DFT results

Q: What does SevenNet-0 (machine-learned potential) give for CaLaNi4As4 in P4/mmm?
A: The mean atomic volume is 17.1 Å³ per atom.

Q: What does MACE-MPA-0 (machine-learned potential) give for La2NiAl4Si2 in I4/mmm?
A: The mean atomic volume is 19.9 Å³ per atom.

Task: estimate the r2SCAN+rVV10+SOC result for dicopper telluride in P4/nmm.
Answer: mean atomic volume 16.9 Å³ per atom

Task: estimate the mBEEF result for TaPd8 in I4/mmm.
Answer: mean atomic volume 14.8 Å³ per atom

Q: What does DFT (PBEsol) give for Tl2PBi in I-42d?
A: The mean atomic volume is 33.1 Å³ per atom.

Q: What does r2SCAN meta-GGA give for ScRuC2 in P4/nmm?
A: The mean atomic volume is 11.7 Å³ per atom.

Task: estimate the PET-OMat-S (machine-learned potential) result for Mn3Al5 in Cmmm (+0.75% biaxial strain in the (001) plane).
Answer: mean atomic volume 13.9 Å³ per atom

Q: What does r2SCAN meta-GGA give for iron platinum in Pmma?
A: The mean atomic volume is 13.9 Å³ per atom.
When FePt (P4/mmm) is measured, the volume is 13.70 Å³/atom (diffraction).